First-principles data

formula  symmetry  system  theory  remark  result  lab value
MgHg2S3  Immm  on the lattice of MgCd2S3  DFT-PBEsol  without LO-TO splitting  maximum zone-center phonon frequency (no LO-TO splitting) 249 cm^-1  -
HfSn2GeO8  Cmm2  -  GAM  -  hole effective mass (harmonic mean over directions) 1.714 m_0  -
ordered Ge0.25Si0.75  P-4m2  +2.4% uniaxial strain parallel to [100]  DFT (r2SCAN)  -  unit-cell parameter c 10.88 angstrom; mass per unit volume 3.103 g/cm³; mean NN distance 2.377 angstrom; shortest Si–neighbor distance in the first coordination shell 2.362 angstrom; d_max from Si to its first coordination shell 2.416 angstrom; mean ε_trans -0.466 %  -
ordered SnSi1.5Ge0.5C2  R3m  -  DFT (r2SCAN)  -  volume 14.5 A^3/atom  -
Na6S2Se  I4/mmm  -  PBEsol+U  without LO-TO splitting  maximum zone-center phonon frequency (no LO-TO splitting) 256 cm^-1  -
NbRuPt2  P4/mmm  -  hybrid DFT (HSE06)  -  calculated electronic band gap 0.00 eV  -
B4Al3NP6  R3m  -  hybrid DFT (HSE06)  -  calculated minimum direct energy gap 1.026 eV  -
LuMoO4Cl  P-1  (001) biaxial strain, ε = +2%  PET-OMat-S (machine-learned potential)  -  volume 17.4 A^3/atom  -
Na2ZnO2  I4/mmm  -  OFR2  -  conduction-band effective mass 0.49 m_0  -
BaMgCu  P4/nmm  -  hybrid DFT (HSE06)  -  bulk elastic modulus 12 GPa  -
Pd2AuZn3  P4/mmm  at 10 GPa  HISS  -  calculated electronic band gap 0.00 eV  -
β-CoAl  -  (111) biaxial strain, ε = +1%  AM05  without LO-TO splitting  maximum zone-center phonon frequency (no LO-TO splitting) 351 cm^-1  -
ordered Ba0.5Sr0.5Bi5  C2/m  strained +2.25% in shear between [010] and [100]  PET-OMat-S (machine-learned potential)  doubtful: it relaxed to a cell whose proportions differ from the given one's by over 8%  lowest zone-centre optic mode frequency (negative when imaginary) 17.12 cm^-1  -
TiVCN  P4mm  -  DFT-PBEsol  without LO-TO splitting  maximum zone-center phonon frequency (no LO-TO splitting) 693 cm^-1  -
CuNb5  Cmmm  -  DFT (r2SCAN)  -  volume 17.2 A^3/atom  -
Hf2SnS4Se2  P-3m1  +1.8% shear strain between [0001] and [1-100]  rVV10  without LO-TO splitting  maximum zone-center phonon frequency (no LO-TO splitting) 308 cm^-1  -
Pb3As4  P-43m  -  PET-OMAD-S (machine-learned potential)  -  formation energy per atom 0.21 eV per atom  -
TiAlMoNi  Cmm2  -  MACE-MPA-0 (machine-learned potential)  -  formation energy per atom -0.33 eV per atom  -
MgSc2CSn  P4/mmm  -  DFT (r2SCAN)  -  lowest zone-centre optic mode frequency (negative when imaginary) 139.2 cm^-1  -
Li2ScBS4  I-4  -  DD-RSH-CAM  -  calculated electronic band gap 4.24 eV  -
Sc4PdAg  Cmmm  -  MACE-MPA-0 (machine-learned potential)  -  bulk elastic modulus 52 GPa  -
hexagonal FeGe  P6/mmm  -1.2% uniaxial strain along [1-100]  r²SCAN+rVV10  -  electronic density of states near the Fermi level (within about 0.2 eV) 0.534 states/eV per atom; spin polarisation in the vicinity of the Fermi level 0.92 %; maximum local spin moment 2.339 Bohr magnetons; energy relative to the unstrained structure 1.476 meV/atom; σ_uniaxial (tensile > 0) -2.733 GPa  unstrained FeGe (B35-type hexagonal kagome (CoSn type), P6/mmm): ordered moment = 1.5 μB (single crystal, for Fe, neutron scattering)
B8 AlAs  -  +1% uniaxial strain parallel to [0001]  GFN1-xTB (tight binding)  doubtful: it relaxed to a cell whose proportions differ from the given one's by over 8%  volume 16.8 A^3/atom  unstrained AlAs (F-43m): volume = 22.67 Å³/atom (diffraction)
AlPbP  R3m  -  DFT (r2SCAN)  -  electronic density of states near the Fermi level (within about 0.2 eV) 0.410 states/eV per atom  -
ScYN2  Cmmm  -  PET-OMAD-S (machine-learned potential)  -  lowest zone-centre optic mode frequency (negative when imaginary) 73.32 cm^-1  -
B4PAsSb2  Pmm2  -  rev-vdW-DF2  doubtful: the gap is so narrow that the bands may be inverted  hole effective mass (harmonic mean over directions) 0.238 m_0  -
N  C222_1  at 3 gigapascals  HSE06+D3  doubtful: two programs disagree under rVV10  lowest zone-centre optic mode frequency (negative when imaginary) 57.43 cm^-1  -
MoIr3  P63/mmc  -  hybrid DFT (HSE06)  -  formation energy per atom -0.39 eV per atom  -
Sr2AlO4  I4/mmm  -  LAK  -  formation energy per atom -2.94 eV per atom  -
Ta2Ru3In  P4/mmm  -  DFT (r2SCAN)  -  lattice parameter a 3.180 angstrom; unit-cell parameter c 9.474 angstrom; mass per unit volume 13.51 g/cm³; mean NN distance 2.712 angstrom  -
In2GaAlP3Bi  Cm  -  DFT (LDA)  -  VRH shear modulus G 33.54 GPa; aggregate Young's modulus Y (VRH) 86.10 GPa; Hill-averaged Poisson ratio 0.283; polycrystalline longitudinal elastic wave velocity vl 4.586 km/s; shear sound speed (polycrystalline) 2.521 km/s; elastic Debye temperature θD 287.2 K  -
Ir  R-3m  -  DFT (r2SCAN)  -  calculated electronic band gap 0.00 eV  Ir (Fm-3m): band gap = 0 eV (a metal, no gap)